formula  space group  method  remark  E<sub>f</sub> [eV/atom]  measured
titanium aluminide (TiAl)  Pnma  hybrid DFT (HSE06)  -  -0.43  TiAl (P4/mmm): formation enthalpy -72.8 kJ/mol (298 K)
sodium molybdenum thallium fluoride NaMoTl<sub>2</sub>F<sub>6</sub>  Fm-3m  DFT (LDA)  doubtful: it includes the strain energy of another functional's geometry  -2.27  -
NbPSi  P4/nmm  r2SCAN+SOC  -  -0.72  -
W5Ru3  Cmmm  WC  doubtful: it includes the strain energy of another functional's geometry  0.10  -
intermetallic Sc<sub>2</sub>ZrMg  Pmmm  WC  doubtful: it includes the strain energy of another functional's geometry  0.03  -
sodium magnesium tin selenide Na<sub>2</sub>MgSnSe<sub>4</sub>  I-4  r2SCAN+D3(BJ)-ATM  doubtful: it includes the strain energy of another functional's geometry  -1.06  -
Ca2OSe  I-42d  DFT (PBEsol)  -  -2.35  -
barium magnesium vanadium oxide Ba<sub>2</sub>MgV<sub>2</sub>O<sub>8</sub>  R-3m  DFT (r2SCAN)  -  -2.85  -
C15 MgZn2  Fd-3m  r2SCAN+SOC  -  -0.15  MgZn2 (P63/mmc): formation enthalpy -41.4 kJ/mol (298 K, acid solution calorimetry)
V4Pd  Fmmm  RPA@r2SCAN  doubtful: it includes the strain energy of another functional's geometry  -0.09  -
scandium gold oxide ScAuO<sub>2</sub>  R-3m  DFT (LDA)  -  -2.48  -
CsKScBiTe4  P2/m  PET-MAD-S 1.6 (machine-learned potential)  -  -1.12  -